Calculated properties

| Formula | Symmetry | System | expt. | Theory | Remark | Result |
|---|---|---|---|---|---|---|
| ZrTaS2Te2 | P3m1 | - | - | HSE06+D3(BJ) | - | calculated band gap 0.0 eV |
| CV2 | P-3m1, No. 164 | - | - | GFN1-xTB (tight binding) | - | bulk modulus 130 GPa |
| KNaPuCl6 | Cm, No. 8 | under biaxial strain of +3% in the (001) plane | - | HSE06 hybrid DFT | - | max. atomic spin moment m_s 4.246 μB |
| MgZnSeTe | Cc, No. 9 | - | - | r2SCAN meta-GGA | - | formation energy per atom -1.0 eV per atom |
| ZrMo2S8 | P-3m1 | - | - | r2SCAN meta-GGA | - | hole effective mass (harmonic mean over directions) 0.713 m0 |
| delafossite silver aluminium oxide | R-3m, No. 166 | -2.4% strain applied along the [1-100] axis | unstrained AgAlO2 (P63/mmc): volume = 11.09 Å³/atom (diffraction) | r2SCAN meta-GGA | - | cell volume per atom 11 A^3/atom |
| Mg3Nb6O11 | P-3m1, No. 164 | ε_biax = -2.25% in the (0001) plane, all other strains zero | - | MN12-SX | - | calculated lowest direct band-gap energy E_dir 1.784 eV |
| In3GaAlSb5 | Imm2, No. 44 | - | - | PET-MAD-S 1.6 (machine-learned potential) | without LO-TO splitting | highest phonon wavenumber at q = 0 (without LO–TO splitting) 307 1/cm |
| Zr2TeSe | P-6m2, No. 187 | - | - | BEEF-vdW | - | cell volume per atom 22 A^3/atom |
| PbZnS2O8 | P-3 | - | - | TASK | - | CBM effective mass 0.98 m0 |
| Co13Sn3 | Pm-3m, No. 221 | - | - | PBEsol+DMFT | - | calculated band gap 0.0 eV |
| BaTiAs2 | Cmcm, No. 63 | - | - | MACE-MPA-0+D3(BJ) (machine-learned potential) | - | lowest ω_opt(Γ) (< 0 if imaginary) 19.21 1/cm |
| Ti3Rh2Cu2Al | Pmm2, No. 25 | ε_biax = +2.4% in the (001) plane, all other strains zero | - | DFT-LDA | - | calculated band gap 0.0 eV |
| GaAl2N3 | Imm2, No. 44 | - | - | HSE06+BSE | - | median optical excitation energy 7.792 eV |
| NbRu2CoAl2 | Pmma | - | - | DFT-LDA | - | magnetic moment per atom 0.0 Bohr magnetons per atom |
| AgTeS2 | Pmn2_1, No. 31 | 2 GPa | - | HSE06 hybrid DFT | - | density of electronic states g(E) within roughly 0.2 eV on either side of the Fermi level 0.117 states/eV per atom |
| Ta2VO6 | P4_2/mnm, No. 136 | - | - | r2SCAN+SOC | not the ground state | magnetic moment per atom 0.3 Bohr magnetons per atom |
| Ga3AsTe3 | R3m | - | - | PET-OMAD-S (machine-learned potential) | - | cell volume per atom 27 A^3/atom |
| carbon dioxide | Pbcn, No. 60 | ε_biax = -2.25% in the (100) plane, all other strains zero | - | rVV10 | - | calculated lowest direct band-gap energy E_dir 6.294 eV |
| TiTaO4 | P2/c, No. 13 | - | - | DFT (PBEsol) | - | formation energy per atom -3.0 eV per atom |
| Y3ScO6 | R3, No. 146 | +1.6% strain applied along the [0001] axis | - | WC | - | calculated lowest direct band-gap energy E_dir 4.653 eV |
| chromium(III) nitride | I4/mmm, No. 139 | under biaxial strain of -1% in the (110) plane | unstrained CrN (orthorhombic antiferromagnetic, Pnma): ordered moment = 2.36 μB (for Cr, neutron diffraction) | r2SCAN meta-GGA | - | density of electronic states g(E) within roughly 0.4 eV on either side of the Fermi level 0.152 states/eV per atom; max. atomic spin moment m_s 2.631 μB; E_strain 4.362 meV/atom; average of the two in-plane principal stresses (tension taken as positive) -7.566 GPa |
| H8N2ClF | F-43m, No. 216 | 2.5 GPa | - | r2SCAN meta-GGA | doubtful: two programs disagree under PBEsol | hole effective mass (harmonic mean over directions) 1.666 m0 |
| HfNi6Ge6 | P6/mmm, No. 191 | under biaxial strain of -1.5% in the (0001) plane | - | HSE06 hybrid DFT | - | calculated band gap 0.0 eV |